DFT results

With PBEsol, we obtain for As6 La1 Y5 (C2/m) (biaxially strained by +2% in the (010) plane) an atomic volume of 25.2 Å3/atom.

Calculations on Hg1 Pb2 S3 (Immm) with r2SCAN yield an atomic volume of 24.8 Å3/atom.

Calculations on tetragonal CHN with rev-vdW-DF2 yield an atomic volume of 12.9 Å3/atom.

Experimentally, Cr1 Ga1 (R-3m) has a volume of 13.78 Å³/atom (diffraction). With PBEsol, we obtain for Cr1 Ga1 (Fd-3m) an atomic volume of 12.8 Å3/atom.

Calculations on Cs3RhF6 (C2/m) with r2SCAN yield an atomic volume of 21.3 Å3/atom.

In the lab, C12H16Cl4N2O6Pt (P-1) at ambient pressure shows a volume of 11.36 Å³/atom (173 K, diffraction). With HSE06+D3(BJ), we obtain for C12H16Cl4N2O6Pt (P-1) (at 2 GPa) an atomic volume of 10.0 Å3/atom.

Calculations on Ag3 Ta5 (C2/m) (biaxially strained by +0.8% in the (010) plane) with MACE-MPA-0 (machine-learned potential) yield an atomic volume of 17.9 Å3/atom.

With vdW-DF3-opt1, we obtain for Cl1 Se2 (C2/m) an atomic volume of 24.8 Å3/atom.

Calculations on C12H16Cl2AuN4O2 (P-1) (-1.6% biaxial strain in the (001) plane) with HSE06+D3(BJ) yield an atomic volume of 9.9 Å3/atom.

With r²SCAN+rVV10, we obtain for Se3 Te1 V2 (R3m) an atomic volume of 21.7 Å3/atom.

With r2SCAN, we obtain for Al3 Mn2 Zn3 (Pmmm) an atomic volume of 13.9 Å3/atom.

Calculations on Co3Si (P63/mmc) (-1.5% uniaxial strain along [1-100]) with PBEsol yield an atomic volume of 10.0 Å3/atom.

With PBEsol, we obtain for Al2 In2 N5 Sc1 (R3m) (R3m-ordered, unlike-pair fraction 30%) an atomic volume of 13.1 Å3/atom.

Measurements on C10H10Cl2HgN6O2 (P-1) at ambient pressure find a volume of 11.54 Å³/atom (298 K, diffraction). Calculations on C10H10Cl2HgN6O2 (P-1) (at 0.5 GPa) with rVV10 yield an atomic volume of 10.6 Å3/atom.

When unstrained Pb3O4 (P42/mbc) is measured, the volume is 18.20 Å³/atom (293 K, diffraction). With r2SCAN, we obtain for lead(II,IV) oxide (Pbam) (biaxially strained by +1% in the (001) plane) an atomic volume of 17.3 Å3/atom.

Calculations on In4GaP5 (R-3m) with MACE-MPA-0 (machine-learned potential) yield an atomic volume of 20.2 Å3/atom.